DFT results

When Ga$_6$AlP$_2$As$_5$ [Cm, #8] (+1% uniaxial strain parallel to [100]) is calculated with GFN1-xTB (tight binding), the volume is 23 Å³ per atom.

When GaAlPAs [P3m1, #156] ((0001) in-plane biaxial strain of +1%) is calculated with DFT (PBEsol), the hole mass (harmonic mean over directions) is 0.201 m_e, the energy relative to the unstrained cell is 2.260 meV/atom and the mean in-plane stress, positive in tension is 1.738 GPa.

We ran PET-OMAD-S (machine-learned potential) on Cu$_3$Zn$_2$Al$_5$ [Cm, #8] (+1.2% uniaxial strain parallel to [001]) and found that its energy relative to the unstrained cell is 0.464 meV/atom and its uniaxial stress, positive in tension is 0.842 GPa.

When MnCoNi2 [Pmmm] (-2.4% biaxial strain in the (001) plane) is calculated with DFT (PBEsol) (remark: not the ground state), the net magnetic moment is 1.3 μB per atom.

We ran PET-MAD-S 1.6 (machine-learned potential) on La$_2$VMoN$_4$ [P$\bar{6}$m2, #187] ((0001) in-plane biaxial strain of +3%) and found that its energy relative to the unstrained cell is 20.28 meV/atom and its mean in-plane stress, positive in tension is 8.168 GPa.

When MoC$_2$ [P6$_2$22, #180] is calculated with DFT (LDA), the volume is 8 Å³ per atom.

We ran DFT (PBE) on Bi$_2$RuFeO$_6$ [R3, #146] (-1.6% uniaxial strain parallel to [0001]) and found that its density of states within about 0.2 eV of the Fermi level is 0.712 states/eV per atom, its largest spin moment on one atom is 3.683 μB and its uniaxial stress, positive in tension is -0.808 GPa.

When ordered Sn$_{0.2}$Si$_{0.8}$C [P3m1, #156] ((0001) in-plane biaxial strain of -0.8%) is calculated with GFN1-xTB (tight binding), the volume is 11 Å³ per atom.

We ran DFT (PBE) on B2 NiAl [Pm-3m] and found that its density of states within about 0.2 eV of the Fermi level is 0.420 states/eV per atom and its mean Fermi velocity is 6.998 10⁵ m/s.

We ran DFT (PBE) on calcite-type scandium borate [R$\bar{3}$c, #167] (P = 1.5 GPa) and found that its lowest optical phonon at the zone centre (negative if imaginary) is 180.7 cm⁻¹ and its mean electronic relative permittivity is 3.907.

We ran DFT (PBEsol) on HfSi5N8 [R-3m] and found that its lowest optical phonon at the zone centre (negative if imaginary) is 106.4 cm⁻¹, its mean electronic relative permittivity is 6.269 and its long-wavelength refractive index (mean over directions) is 2.504.

We ran DFT (PBE) on strontium stannate [Imma, #74] (uniaxially strained by +2.4% along [100], zero transverse strain) and found that its mean distance to the nearest neighbour is 2.185 Å, its shortest distance from O to its first shell of neighbours is 2.093 Å and its longest distance from O to its first shell of neighbours is 2.112 Å.

Experimentally, unstrained InAs (F-43m) has a highest zone-centre phonon of 217 cm⁻¹ (at room temperature, by Raman scattering). When zinc-blende indium arsenide [F$\bar{4}$3m, #216] ((001) in-plane biaxial strain of -1%) is calculated with GFN1-xTB (tight binding) (remark: without LO-TO splitting), the highest zone-center phonon frequency is 232 cm⁻¹.

We ran DFT (PBE) on Eu$_2$OTe [R$\bar{3}$m, #166] and found that its formation energy is -2.0 eV per atom.

We ran PET-OMat-S+D3(BJ) (machine-learned potential) on HfPtS2Se2 [Pm] and found that its lowest optical phonon at the zone centre (negative if imaginary) is 64.35 cm⁻¹.

We ran DFT (PBE) on ordered W$_{0.6}$Mo$_{0.4}$Si$_2$ [Fmmm, #69] (uniaxially strained by +4.5% along [100], zero transverse strain) and found that its density of states within about 0.4 eV of the Fermi level is 0.131 states/eV per atom.